Relaxed structures from a DFT study of interstitial Ru in WS2 (P63/mmc)

They can include metastable forms and reference structures, such as a clean host or a free molecule. Learned potentials proposed many of the starting structures, and made any amorphous part.

A periodic cell (RuS76W38, charge -1, atomic moments summing to 0.8 μB), relaxed in r2SCAN+rVV10:
115
Lattice="-11.0967 -8.2372 0 -12.6819 5.4914 0 -6.341 0 -12.4942" pbc="T T T"
Ru -26.956 -0.915 -12.02
S -15.921 -7.362 -10.896
S -23.777 -4.58 -10.881
S -20.604 -4.578 -10.887
S -17.426 -4.581 -10.874
S -14.267 -4.502 -10.894
S -25.302 -1.866 -10.893
S -22.187 -1.832 -10.881
S -19.018 -1.832 -10.888
S -15.854 -1.824 -10.88
S -12.679 -1.825 -10.881
S -9.515 -1.832 -10.885
S -23.79 0.91 -10.873
S -20.613 0.914 -10.888
S -17.44 0.921 -10.888
S -14.269 0.92 -10.886
S -11.096 0.916 -10.89
S -7.93 0.915 -10.88
S -19.027 3.658 -10.881
S -15.855 3.675 -10.872
W -17.453 -6.405 -9.301
W -14.264 -6.407 -9.281
W -25.355 -3.674 -9.301
W -22.187 -3.665 -9.323
W -19.02 -3.661 -9.325
W -15.859 -3.645 -9.301
W -12.676 -3.644 -9.302
W -23.762 -0.917 -9.303
W -20.602 -0.918 -9.325
W -17.437 -0.908 -9.325
W -14.266 -0.907 -9.323
W -11.097 -0.909 -9.323
W -7.932 -0.918 -9.321
W -22.196 1.83 -9.324
W -19.029 1.829 -9.324
W -15.854 1.834 -9.325
W -12.678 1.83 -9.324
W -9.514 1.829 -9.324
W -17.449 4.564 -9.3
S -20.602 -4.578 -7.765
S -11.089 -4.571 -7.751
S -22.176 -1.84 -7.755
S -19.018 -1.831 -7.766
S -15.851 -1.809 -7.754
S -12.682 -1.81 -7.752
S -9.516 -1.832 -7.763
S -20.611 0.912 -7.765
S -17.439 0.92 -7.765
S -14.268 0.922 -7.763
S -11.097 0.917 -7.762
S -7.942 0.907 -7.752
S -19.04 3.65 -7.752
S -12.666 3.651 -7.753
S -15.859 -7.325 -7.748
S -17.445 -4.569 -7.75
S -14.267 -4.567 -7.749
S -25.356 -1.836 -7.749
S -15.852 3.651 -7.748
S -20.608 -0.915 -4.764
S -17.436 -6.415 -4.707
S -14.275 -6.405 -4.707
S -11.126 -6.398 -4.746
S -22.201 -3.691 -4.746
S -19.017 -3.691 -4.745
S -15.85 -3.664 -4.71
S -12.689 -3.656 -4.708
S -9.535 -3.641 -4.746
S -17.41 -0.907 -4.745
S -14.26 -0.914 -4.707
S -11.103 -0.91 -4.707
S -7.928 -0.911 -4.71
S -4.751 -0.91 -4.707
S -15.845 1.833 -4.709
S -12.685 1.822 -4.707
S -9.514 1.822 -4.709
S -19.001 1.852 -4.747
S -14.271 4.573 -4.711
W -12.684 -7.32 -3.156
W -20.61 -4.571 -3.167
W -17.441 -4.581 -3.156
W -11.093 -4.58 -3.167
W -7.926 -4.548 -3.222
W -22.218 -1.845 -3.22
W -19 -1.845 -3.22
W -15.851 -1.827 -3.156
W -9.516 -1.831 -3.156
W -6.339 -1.832 -3.156
W -17.444 0.912 -3.168
W -12.681 3.657 -3.156
W -14.268 -4.578 -3.145
W -12.682 -1.83 -3.142
W -14.268 0.912 -3.142
W -11.099 0.915 -3.142
W -7.927 0.915 -3.145
W -4.757 0.915 -3.141
W -15.853 3.661 -3.146
S -20.608 -0.914 -1.709
S -14.263 -6.408 -1.582
S -11.077 -6.416 -1.614
S -15.858 -3.659 -1.591
S -12.671 -3.669 -1.589
S -9.494 -3.675 -1.615
S -6.36 -3.675 -1.615
S -22.191 -3.639 -1.614
S -19.025 -3.64 -1.614
S -17.457 -0.925 -1.614
S -14.272 -0.919 -1.581
S -11.092 -0.918 -1.582
S -7.927 -0.921 -1.59
S -4.759 -0.92 -1.583
S -15.865 1.824 -1.59
S -12.684 1.835 -1.582
S -9.512 1.844 -1.589
S -6.344 1.835 -1.582
S -14.263 4.578 -1.59

A periodic cell (RuS76W38, charge +1, atomic moments summing to 2.6 μB), relaxed in r2SCAN+rVV10:
115
Lattice="-11.0967 -8.2372 0 -12.6819 5.4914 0 -6.341 0 -12.4942" pbc="T T T"
Ru -26.951 -0.915 -12.082
S -23.782 -4.585 -10.892
S -20.611 -4.573 -10.902
S -17.437 -4.575 -10.886
S -22.189 -1.826 -10.892
S -19.022 -1.83 -10.903
S -15.858 -1.828 -10.892
S -12.674 -1.827 -10.891
S -9.508 -1.828 -10.901
S -23.778 0.917 -10.886
S -20.609 0.915 -10.903
S -17.438 0.916 -10.903
S -14.268 0.911 -10.901
S -11.097 0.916 -10.905
S -7.932 0.921 -10.892
S -19.022 3.656 -10.892
S -15.853 3.66 -10.886
S -15.918 -7.36 -10.844
S -14.266 -4.5 -10.845
S -25.299 -1.869 -10.847
W -17.46 -6.391 -9.31
W -14.267 -6.407 -9.281
W -25.367 -3.688 -9.31
W -22.195 -3.662 -9.337
W -19.026 -3.658 -9.337
W -15.875 -3.649 -9.309
W -12.658 -3.649 -9.309
W -23.758 -0.901 -9.309
W -20.603 -0.915 -9.339
W -17.44 -0.911 -9.339
W -14.266 -0.915 -9.336
W -11.092 -0.909 -9.338
W -7.927 -0.914 -9.337
W -22.189 1.833 -9.336
W -19.025 1.827 -9.339
W -15.853 1.826 -9.336
W -12.681 1.824 -9.338
W -9.519 1.832 -9.339
W -17.436 4.55 -9.309
S -15.863 -7.327 -7.75
S -20.611 -4.576 -7.779
S -17.455 -4.565 -7.751
S -14.266 -4.563 -7.75
S -11.078 -4.566 -7.751
S -25.353 -1.838 -7.751
S -22.175 -1.837 -7.768
S -19.021 -1.828 -7.778
S -15.855 -1.812 -7.767
S -12.675 -1.811 -7.766
S -9.509 -1.827 -7.778
S -20.605 0.914 -7.778
S -17.44 0.915 -7.778
S -14.266 0.912 -7.777
S -11.096 0.917 -7.776
S -7.946 0.912 -7.767
S -19.037 3.649 -7.767
S -12.669 3.646 -7.767
S -15.853 3.639 -7.749
S -11.14 -6.398 -4.76
S -22.208 -3.703 -4.761
S -19.009 -3.703 -4.76
S -9.54 -3.627 -4.761
S -20.608 -0.915 -4.799
S -17.395 -0.907 -4.76
S -18.994 1.863 -4.761
S -17.433 -6.418 -4.705
S -14.279 -6.406 -4.704
S -15.843 -3.667 -4.712
S -12.695 -3.651 -4.711
S -14.255 -0.914 -4.705
S -11.105 -0.907 -4.705
S -7.926 -0.904 -4.712
S -4.749 -0.906 -4.705
S -15.838 1.836 -4.711
S -12.686 1.818 -4.705
S -9.514 1.813 -4.711
S -14.277 4.57 -4.712
W -7.925 -4.535 -3.252
W -22.228 -1.851 -3.252
W -18.988 -1.85 -3.252
W -12.687 -7.322 -3.159
W -20.608 -4.575 -3.18
W -17.435 -4.581 -3.159
W -11.094 -4.577 -3.18
W -15.846 -1.831 -3.159
W -9.514 -1.825 -3.159
W -6.338 -1.827 -3.159
W -17.44 0.914 -3.18
W -12.684 3.656 -3.159
W -14.265 -4.578 -3.143
W -12.679 -1.829 -3.14
W -14.267 0.913 -3.14
W -11.099 0.917 -3.141
W -7.925 0.917 -3.143
W -4.756 0.915 -3.137
W -15.854 3.66 -3.143
S -20.608 -0.915 -1.814
S -14.26 -6.408 -1.581
S -11.072 -6.416 -1.632
S -15.857 -3.659 -1.591
S -12.665 -3.671 -1.591
S -9.492 -3.677 -1.632
S -6.36 -3.678 -1.631
S -22.189 -3.637 -1.632
S -19.028 -3.637 -1.632
S -17.461 -0.924 -1.632
S -14.272 -0.921 -1.581
S -11.09 -0.917 -1.581
S -7.927 -0.921 -1.59
S -4.761 -0.921 -1.581
S -15.869 1.821 -1.592
S -12.684 1.836 -1.581
S -9.511 1.849 -1.592
S -6.344 1.837 -1.581
S -14.262 4.578 -1.591

A periodic cell (RuS36W18, charge +2), relaxed in r2SCAN+rVV10 with forces of up to 0.25 eV/Å left:
55
Lattice="9.5115 0 0 4.7557 8.2372 0 0 0 12.4942" pbc="T T T"
Ru 3.178 1.853 0.465
S 7.919 0.926 1.631
S 6.347 3.668 1.632
S 9.524 3.669 1.629
S 4.764 6.398 1.632
S 7.936 6.408 1.628
S 11.096 6.409 1.633
S 1.569 0.899 1.667
S 4.795 0.885 1.652
S 3.171 3.729 1.656
W 3.16 1.825 3.241
W 6.333 1.843 3.192
W 9.495 1.837 3.184
W 4.766 4.566 3.197
W 7.929 4.573 3.18
W 11.077 4.58 3.204
W 6.344 7.297 3.191
W 9.499 7.301 3.201
W 12.679 7.319 3.177
S 7.919 0.91 4.741
S 4.748 6.409 4.746
S 1.564 0.903 4.755
S 4.763 0.911 4.761
S 3.17 3.674 4.763
S 6.361 3.67 4.758
S 9.504 3.656 4.757
S 7.919 6.399 4.762
S 11.107 6.417 4.753
S 3.167 1.827 7.735
S 6.357 1.837 7.742
S 9.492 1.836 7.742
S 4.772 4.583 7.743
S 11.082 4.584 7.74
S 6.334 7.295 7.741
S 9.515 7.299 7.737
S 7.927 4.576 7.766
S 12.682 7.319 7.753
W 1.56 0.899 9.274
W 4.785 0.9 9.274
W 7.93 0.919 9.314
W 3.175 3.694 9.277
W 6.344 3.663 9.319
W 9.522 3.665 9.315
W 4.758 6.408 9.316
W 7.934 6.418 9.315
W 11.102 6.409 9.309
S 3.158 1.822 10.743
S 6.33 1.822 10.862
S 9.511 1.822 10.863
S 4.746 4.569 10.865
S 7.93 4.579 10.87
S 11.105 4.576 10.866
S 6.334 7.324 10.862
S 9.517 7.328 10.864
S 12.676 7.319 10.874

A periodic cell (RuS36W18, net moment 2 μB), relaxed in HSE06 with forces of up to 0.15 eV/Å left:
55
Lattice="9.5115 0 0 4.7557 8.2372 0 0 0 12.4942" pbc="T T T"
Ru 3.071 1.815 0.459
S 4.798 0.921 1.646
S 1.475 0.837 1.653
S 7.92 0.923 1.658
S 3.208 3.716 1.658
S 6.351 3.671 1.658
S 9.524 3.653 1.656
S 4.761 6.402 1.666
S 7.924 6.414 1.658
S 11.102 6.413 1.652
W 3.158 1.829 3.218
W 6.345 1.843 3.21
W 9.492 1.822 3.218
W 4.773 4.578 3.221
W 7.935 4.576 3.198
W 11.097 4.577 3.2
W 6.332 7.299 3.23
W 9.507 7.316 3.202
W 12.677 7.321 3.202
S 4.755 0.919 4.743
S 11.099 6.411 4.746
S 1.588 0.916 4.757
S 7.92 0.91 4.761
S 3.174 3.664 4.751
S 6.367 3.669 4.76
S 9.52 3.668 4.751
S 4.746 6.409 4.767
S 7.946 6.402 4.756
S 3.176 1.831 7.729
S 6.361 1.837 7.741
S 9.496 1.835 7.744
S 4.776 4.587 7.739
S 11.076 4.585 7.741
S 6.339 7.304 7.742
S 9.511 7.3 7.741
S 7.928 4.575 7.766
S 12.679 7.319 7.763
W 1.577 0.909 9.263
W 4.785 0.906 9.262
W 7.932 0.921 9.305
W 3.177 3.692 9.258
W 6.344 3.662 9.304
W 9.519 3.66 9.304
W 4.765 6.408 9.302
W 7.929 6.415 9.303
W 11.094 6.405 9.302
S 3.189 1.842 10.745
S 6.33 1.82 10.843
S 9.527 1.818 10.845
S 4.743 4.57 10.841
S 11.108 4.568 10.843
S 6.34 7.338 10.843
S 9.512 7.331 10.844
S 12.679 7.317 10.85
S 7.925 4.575 10.853

A periodic cell (RuS36W18, charge -1, net moment 1 μB), relaxed in HSE06:
55
Lattice="9.5115 0 0 4.7557 8.2372 0 0 0 12.4942" pbc="T T T"
Ru 3.146 1.821 0.484
S 1.513 0.877 1.605
S 4.806 0.899 1.617
S 7.929 0.923 1.642
S 3.18 3.717 1.613
S 6.335 3.66 1.641
S 9.522 3.66 1.644
S 4.76 6.407 1.64
S 7.929 6.418 1.642
S 11.104 6.409 1.642
W 3.165 1.824 3.208
W 6.344 1.826 3.193
W 9.496 1.827 3.202
W 4.751 4.58 3.193
W 7.923 4.574 3.18
W 11.094 4.579 3.199
W 6.33 7.31 3.198
W 9.513 7.314 3.196
W 12.682 7.321 3.187
S 1.585 0.915 4.736
S 4.757 0.914 4.734
S 7.923 0.909 4.744
S 3.171 3.66 4.736
S 6.349 3.666 4.733
S 9.505 3.669 4.735
S 4.75 6.409 4.743
S 7.93 6.401 4.733
S 11.107 6.413 4.74
S 3.173 1.835 7.745
S 6.359 1.844 7.748
S 4.775 4.586 7.75
S 6.34 7.308 7.749
S 9.514 7.306 7.748
S 9.5 1.84 7.751
S 7.93 4.579 7.772
S 11.083 4.586 7.75
S 12.684 7.324 7.769
W 1.578 0.912 9.276
W 4.777 0.912 9.272
W 7.931 0.928 9.31
W 3.177 3.685 9.277
W 6.346 3.665 9.312
W 9.522 3.663 9.312
W 4.767 6.409 9.309
W 7.93 6.42 9.311
W 11.097 6.409 9.306
S 3.177 1.832 10.798
S 6.327 1.824 10.853
S 9.527 1.821 10.855
S 4.745 4.571 10.854
S 7.929 4.58 10.862
S 11.11 4.574 10.853
S 6.34 7.34 10.855
S 9.515 7.338 10.851
S 12.682 7.324 10.856

A periodic cell (RuS36W18, charge +2, net moment 2 μB), relaxed in HSE06 with forces of up to 0.11 eV/Å left:
55
Lattice="9.5115 0 0 4.7557 8.2372 0 0 0 12.4942" pbc="T T T"
Ru 3.166 1.831 0.438
S 6.341 3.662 1.647
S 9.516 3.663 1.648
S 4.761 6.406 1.649
S 7.929 6.411 1.648
S 11.099 6.409 1.646
S 1.536 0.888 1.692
S 4.803 0.893 1.691
S 7.927 0.922 1.651
S 3.174 3.715 1.691
W 3.163 1.824 3.232
W 6.347 1.835 3.202
W 9.492 1.834 3.204
W 4.764 4.578 3.201
W 7.921 4.573 3.185
W 11.079 4.583 3.203
W 6.336 7.302 3.203
W 9.509 7.302 3.203
W 12.678 7.318 3.189
S 7.923 0.907 4.746
S 6.352 3.668 4.748
S 9.505 3.669 4.749
S 4.748 6.409 4.746
S 7.929 6.4 4.749
S 11.105 6.412 4.748
S 1.572 0.908 4.756
S 4.766 0.909 4.755
S 3.17 3.675 4.752
S 3.171 1.83 7.735
S 6.361 1.838 7.746
S 9.493 1.836 7.747
S 4.773 4.587 7.747
S 11.079 4.586 7.746
S 6.336 7.3 7.747
S 9.514 7.297 7.744
S 7.927 4.576 7.769
S 12.68 7.319 7.766
W 1.562 0.902 9.267
W 4.792 0.899 9.264
W 7.931 0.921 9.309
W 3.174 3.701 9.267
W 6.345 3.664 9.31
W 9.518 3.663 9.309
W 4.763 6.408 9.309
W 7.93 6.415 9.308
W 11.098 6.407 9.309
S 3.173 1.83 10.696
S 6.334 1.822 10.846
S 9.514 1.822 10.847
S 4.748 4.575 10.848
S 6.336 7.327 10.847
S 9.512 7.327 10.849
S 7.927 4.576 10.856
S 11.101 4.575 10.851
S 12.679 7.319 10.857

A periodic cell (RuS36W18, charge +1, net moment 1 μB), relaxed in HSE06 with forces of up to 0.13 eV/Å left:
55
Lattice="9.5115 0 0 4.7557 8.2372 0 0 0 12.4942" pbc="T T T"
Ru 3.152 1.892 0.446
S 7.926 0.918 1.643
S 6.333 3.663 1.646
S 9.525 3.662 1.647
S 7.93 6.404 1.648
S 11.099 6.41 1.646
S 1.562 0.877 1.676
S 4.773 0.891 1.671
S 3.177 3.745 1.677
S 4.764 6.407 1.652
W 3.16 1.829 3.235
W 6.34 1.829 3.19
W 9.499 1.826 3.192
W 4.758 4.585 3.209
W 7.923 4.565 3.185
W 11.088 4.588 3.207
W 6.34 7.297 3.208
W 9.507 7.3 3.204
W 12.679 7.32 3.19
S 4.766 0.908 4.746
S 7.923 0.911 4.737
S 6.354 3.656 4.743
S 9.506 3.656 4.742
S 7.932 6.389 4.749
S 1.57 0.905 4.751
S 3.169 3.674 4.758
S 4.748 6.412 4.753
S 11.105 6.416 4.75
S 3.171 1.826 7.739
S 6.36 1.839 7.749
S 9.493 1.837 7.749
S 4.774 4.584 7.748
S 11.079 4.585 7.747
S 6.337 7.3 7.747
S 9.514 7.299 7.747
S 7.927 4.576 7.771
S 12.681 7.32 7.766
W 1.565 0.902 9.269
W 4.787 0.899 9.27
W 7.931 0.922 9.31
W 3.174 3.692 9.267
W 6.345 3.664 9.311
W 9.519 3.663 9.31
W 4.763 6.406 9.308
W 7.931 6.415 9.31
W 11.098 6.406 9.308
S 3.171 1.822 10.726
S 6.333 1.821 10.85
S 9.518 1.821 10.85
S 4.744 4.57 10.849
S 6.335 7.329 10.848
S 7.927 4.577 10.859
S 11.107 4.57 10.85
S 9.515 7.327 10.85
S 12.68 7.319 10.857

A periodic cell (RuS36W18, charge +1, net moment 3 μB), relaxed in HSE06:
55
Lattice="9.5115 0 0 4.7557 8.2372 0 0 0 12.4942" pbc="T T T"
Ru 3.163 1.833 0.427
S 1.515 0.879 1.694
S 4.821 0.886 1.695
S 7.925 0.922 1.668
S 3.174 3.728 1.699
S 6.344 3.665 1.665
S 9.514 3.664 1.665
S 4.76 6.402 1.667
S 7.929 6.41 1.662
S 11.094 6.406 1.666
W 3.164 1.824 3.239
W 6.351 1.842 3.227
W 9.491 1.84 3.227
W 4.769 4.576 3.227
W 7.925 4.576 3.207
W 11.078 4.58 3.227
W 6.339 7.299 3.226
W 9.507 7.302 3.225
W 12.677 7.317 3.208
S 1.58 0.912 4.767
S 4.759 0.915 4.767
S 7.924 0.906 4.768
S 3.171 3.663 4.768
S 6.356 3.67 4.772
S 9.503 3.667 4.771
S 4.749 6.41 4.768
S 7.927 6.399 4.77
S 11.102 6.411 4.768
S 3.171 1.83 7.711
S 6.364 1.84 7.729
S 9.488 1.837 7.729
S 4.776 4.59 7.729
S 11.077 4.589 7.727
S 6.335 7.297 7.728
S 9.515 7.296 7.727
S 7.928 4.577 7.755
S 12.68 7.32 7.754
W 1.561 0.901 9.24
W 4.79 0.899 9.24
W 3.174 3.699 9.241
W 7.93 0.921 9.295
W 6.344 3.663 9.294
W 9.519 3.662 9.293
W 4.762 6.407 9.295
W 7.93 6.415 9.292
W 11.096 6.407 9.294
S 3.17 1.829 10.676
S 6.329 1.822 10.831
S 9.523 1.821 10.831
S 4.744 4.569 10.832
S 7.928 4.576 10.843
S 11.107 4.569 10.833
S 6.339 7.334 10.832
S 9.512 7.333 10.833
S 12.68 7.319 10.844

A periodic cell (RuS36W18, charge -1, net moment 1 μB), relaxed in DD-RSH-CAM:
55
Lattice="9.5115 0 0 4.7557 8.2372 0 0 0 12.4942" pbc="T T T"
Ru 3.145 1.822 0.485
S 1.513 0.877 1.602
S 4.805 0.9 1.616
S 7.929 0.924 1.641
S 3.18 3.717 1.611
S 6.336 3.661 1.64
S 9.523 3.661 1.643
S 4.76 6.407 1.639
S 7.93 6.418 1.642
S 11.104 6.41 1.641
W 3.165 1.824 3.211
W 6.344 1.826 3.192
W 9.497 1.827 3.202
W 4.751 4.58 3.192
W 7.923 4.574 3.181
W 11.094 4.579 3.199
W 6.33 7.311 3.198
W 9.514 7.314 3.197
W 12.682 7.321 3.188
S 1.585 0.916 4.738
S 4.758 0.914 4.736
S 7.923 0.91 4.746
S 3.171 3.66 4.738
S 6.349 3.667 4.734
S 9.506 3.669 4.737
S 4.75 6.409 4.745
S 7.93 6.402 4.734
S 11.107 6.413 4.742
S 3.172 1.835 7.742
S 6.359 1.844 7.746
S 9.499 1.84 7.75
S 4.774 4.585 7.748
S 11.082 4.585 7.749
S 6.34 7.308 7.748
S 9.513 7.305 7.747
S 7.93 4.579 7.771
S 12.684 7.324 7.767
W 1.578 0.912 9.277
W 4.777 0.911 9.271
W 7.931 0.928 9.31
W 3.176 3.685 9.277
W 6.346 3.665 9.312
W 9.522 3.663 9.312
W 4.767 6.409 9.309
W 7.93 6.42 9.311
W 11.097 6.409 9.306
S 3.178 1.832 10.797
S 6.326 1.823 10.854
S 9.526 1.821 10.857
S 4.745 4.571 10.856
S 7.928 4.579 10.864
S 11.11 4.573 10.854
S 6.34 7.34 10.857
S 9.515 7.338 10.852
S 12.682 7.323 10.858

A periodic cell (RuS36W18, charge +2, net moment 2 μB), relaxed in DD-RSH-CAM with forces of up to 0.19 eV/Å left:
55
Lattice="9.5115 0 0 4.7557 8.2372 0 0 0 12.4942" pbc="T T T"
Ru 3.167 1.831 0.43
S 7.927 0.922 1.649
S 6.342 3.663 1.645
S 9.516 3.664 1.646
S 4.761 6.406 1.647
S 7.93 6.411 1.646
S 11.099 6.409 1.643
S 1.533 0.887 1.691
S 4.806 0.892 1.691
S 3.174 3.719 1.691
W 3.163 1.824 3.231
W 6.348 1.836 3.202
W 9.492 1.835 3.204
W 4.765 4.578 3.201
W 7.922 4.573 3.185
W 11.079 4.583 3.203
W 6.336 7.301 3.204
W 9.509 7.302 3.203
W 12.678 7.317 3.189
S 7.924 0.907 4.749
S 4.748 6.409 4.748
S 1.573 0.908 4.758
S 4.766 0.91 4.757
S 3.171 3.675 4.754
S 6.353 3.669 4.751
S 9.505 3.67 4.752
S 7.929 6.4 4.752
S 11.105 6.412 4.75
S 3.171 1.829 7.732
S 6.361 1.838 7.745
S 9.492 1.836 7.745
S 4.774 4.587 7.745
S 11.078 4.586 7.744
S 6.336 7.298 7.745
S 9.514 7.296 7.742
S 7.927 4.575 7.768
S 12.679 7.318 7.764
W 1.561 0.902 9.265
W 4.792 0.898 9.263
W 7.93 0.921 9.309
W 3.174 3.701 9.266
W 6.345 3.664 9.311
W 9.518 3.663 9.31
W 4.762 6.408 9.309
W 7.93 6.415 9.309
W 11.098 6.408 9.31
S 3.172 1.83 10.69
S 6.333 1.821 10.849
S 9.514 1.821 10.849
S 6.335 7.327 10.849
S 4.747 4.574 10.85
S 7.926 4.576 10.859
S 11.101 4.574 10.853
S 9.512 7.327 10.851
S 12.679 7.319 10.861

A periodic cell (RuS36W18, net moment 2 μB), relaxed in DD-RSH-CAM with forces of up to 0.15 eV/Å left:
55
Lattice="9.5115 0 0 4.7557 8.2372 0 0 0 12.4942" pbc="T T T"
Ru 3.074 1.783 0.451
S 11.103 6.412 1.647
S 1.462 0.843 1.653
S 4.809 0.924 1.65
S 7.921 0.925 1.657
S 3.205 3.705 1.654
S 6.354 3.671 1.655
S 9.521 3.655 1.652
S 4.76 6.401 1.659
S 7.925 6.418 1.652
W 3.164 1.826 3.218
W 6.35 1.846 3.214
W 9.489 1.827 3.224
W 4.774 4.576 3.217
W 7.934 4.58 3.196
W 11.094 4.575 3.198
W 6.331 7.301 3.225
W 9.51 7.318 3.199
W 12.677 7.32 3.199
S 4.759 0.919 4.747
S 3.174 3.663 4.749
S 11.1 6.409 4.745
S 1.588 0.917 4.758
S 7.921 0.909 4.765
S 6.367 3.675 4.761
S 9.518 3.675 4.754
S 4.747 6.408 4.764
S 7.944 6.406 4.754
S 3.174 1.832 7.726
S 6.363 1.838 7.739
S 9.496 1.836 7.744
S 4.776 4.588 7.74
S 11.075 4.585 7.741
S 6.339 7.303 7.742
S 9.511 7.298 7.74
S 7.927 4.575 7.766
S 12.68 7.319 7.763
W 1.576 0.91 9.263
W 4.786 0.905 9.258
W 7.931 0.921 9.307
W 3.176 3.694 9.258
W 6.343 3.662 9.306
W 9.518 3.66 9.307
W 4.764 6.409 9.306
W 7.929 6.415 9.306
W 11.094 6.406 9.304
S 3.193 1.843 10.737
S 6.328 1.819 10.845
S 9.528 1.818 10.849
S 4.742 4.569 10.845
S 11.107 4.569 10.847
S 6.34 7.339 10.848
S 9.512 7.333 10.847
S 7.924 4.574 10.858
S 12.678 7.318 10.854

A periodic cell (RuS36W18, charge +1, net moment 1 μB), relaxed in DD-RSH-CAM with forces of up to 0.18 eV/Å left:
55
Lattice="9.5115 0 0 4.7557 8.2372 0 0 0 12.4942" pbc="T T T"
Ru 3.153 1.896 0.442
S 7.926 0.918 1.64
S 6.334 3.664 1.643
S 9.524 3.663 1.643
S 4.765 6.407 1.648
S 7.931 6.404 1.644
S 11.099 6.411 1.643
S 1.561 0.876 1.673
S 4.774 0.89 1.669
S 3.177 3.749 1.675
W 3.16 1.829 3.232
W 6.341 1.83 3.188
W 9.499 1.827 3.191
W 4.759 4.584 3.209
W 7.923 4.566 3.184
W 11.087 4.588 3.207
W 6.34 7.297 3.207
W 9.507 7.3 3.203
W 12.679 7.319 3.188
S 4.766 0.908 4.747
S 7.924 0.911 4.738
S 6.355 3.656 4.745
S 9.505 3.657 4.744
S 1.571 0.905 4.752
S 3.17 3.674 4.759
S 4.748 6.412 4.754
S 7.933 6.389 4.751
S 11.106 6.416 4.752
S 3.171 1.826 7.737
S 6.36 1.839 7.748
S 9.492 1.837 7.748
S 4.773 4.584 7.747
S 11.079 4.585 7.746
S 6.336 7.299 7.746
S 9.514 7.298 7.745
S 7.927 4.576 7.771
S 12.68 7.32 7.766
W 1.564 0.901 9.269
W 4.788 0.899 9.27
W 7.93 0.922 9.312
W 3.174 3.692 9.269
W 6.345 3.664 9.313
W 9.519 3.662 9.312
W 4.763 6.406 9.31
W 7.93 6.415 9.312
W 11.098 6.406 9.31
S 3.17 1.82 10.723
S 6.333 1.821 10.853
S 9.517 1.82 10.853
S 4.743 4.57 10.853
S 7.927 4.577 10.863
S 11.106 4.57 10.854
S 6.334 7.329 10.852
S 9.515 7.327 10.854
S 12.68 7.319 10.861

A periodic cell (RuS36W18, charge +1, net moment 3 μB), relaxed in DD-RSH-CAM with forces of up to 0.11 eV/Å left:
55
Lattice="9.5115 0 0 4.7557 8.2372 0 0 0 12.4942" pbc="T T T"
Ru 3.164 1.833 0.414
S 1.514 0.879 1.701
S 4.824 0.886 1.703
S 7.926 0.922 1.672
S 3.174 3.729 1.706
S 6.345 3.665 1.669
S 9.515 3.664 1.668
S 4.761 6.403 1.671
S 7.929 6.411 1.666
S 11.095 6.406 1.669
W 3.164 1.824 3.245
W 6.352 1.842 3.232
W 9.49 1.839 3.233
W 4.769 4.577 3.232
W 7.926 4.576 3.212
W 11.078 4.581 3.232
W 6.338 7.299 3.231
W 9.508 7.302 3.23
W 12.677 7.317 3.213
S 1.581 0.913 4.774
S 4.76 0.915 4.774
S 7.924 0.907 4.775
S 3.172 3.664 4.775
S 6.357 3.671 4.779
S 9.503 3.667 4.778
S 4.749 6.41 4.775
S 7.927 6.4 4.777
S 11.102 6.411 4.775
S 3.171 1.829 7.702
S 6.365 1.84 7.722
S 9.487 1.837 7.723
S 4.777 4.59 7.722
S 7.927 4.576 7.75
S 11.075 4.589 7.721
S 6.335 7.295 7.722
S 9.514 7.295 7.721
S 12.68 7.319 7.749
W 1.56 0.9 9.233
W 4.791 0.899 9.233
W 3.174 3.7 9.233
W 7.93 0.921 9.291
W 6.344 3.663 9.289
W 9.519 3.661 9.288
W 4.762 6.407 9.291
W 7.93 6.415 9.288
W 11.096 6.406 9.29
S 3.17 1.829 10.664
S 6.327 1.821 10.828
S 9.523 1.82 10.828
S 4.743 4.567 10.829
S 7.927 4.576 10.84
S 11.107 4.568 10.83
S 6.339 7.335 10.828
S 9.511 7.333 10.83
S 12.679 7.318 10.842

A periodic cell (RuS36W18, charge +2), relaxed in HSE06:
55
Lattice="9.5115 0 0 4.7557 8.2372 0 0 0 12.4942" pbc="T T T"
S 1.513 0.877 1.648
S 4.757 0.91 1.585
S 7.999 0.876 1.642
S 3.162 3.672 1.584
S 6.356 3.674 1.578
S 9.512 3.656 1.623
S 7.918 6.417 1.624
S 11.108 6.418 1.626
S 4.754 6.497 1.644
W 3.173 1.835 3.11
W 6.333 1.837 3.109
W 4.755 4.569 3.108
W 7.922 4.576 3.148
W 11.095 4.575 3.149
W 9.508 7.325 3.149
W 9.504 1.849 3.205
W 6.35 7.31 3.207
W 12.664 7.314 3.207
S 1.617 0.939 4.705
S 4.759 0.944 4.663
S 7.895 0.939 4.708
S 3.193 3.656 4.663
S 6.322 3.654 4.663
S 9.513 3.692 4.71
S 4.756 6.373 4.709
S 7.952 6.397 4.711
S 11.073 6.397 4.712
S 3.193 1.839 7.776
S 6.314 1.839 7.776
S 9.512 1.864 7.779
S 4.753 4.545 7.777
S 7.944 4.583 7.824
S 11.074 4.582 7.825
S 6.372 7.299 7.78
S 9.508 7.293 7.826
S 12.649 7.298 7.783
W 1.602 0.923 9.282
W 4.759 0.912 9.339
W 7.917 0.927 9.28
W 3.172 3.662 9.339
W 6.344 3.661 9.338
W 4.763 6.388 9.281
W 9.512 3.668 9.379
W 7.933 6.399 9.379
W 11.093 6.402 9.379
S 9.511 1.742 10.844
S 6.268 7.36 10.847
S 12.756 7.362 10.838
S 3.159 1.819 10.862
S 6.349 1.82 10.863
S 4.755 4.581 10.864
S 7.91 4.563 10.909
S 11.104 4.565 10.904
S 9.509 7.327 10.903
Ru 14.263 8.234 12.491
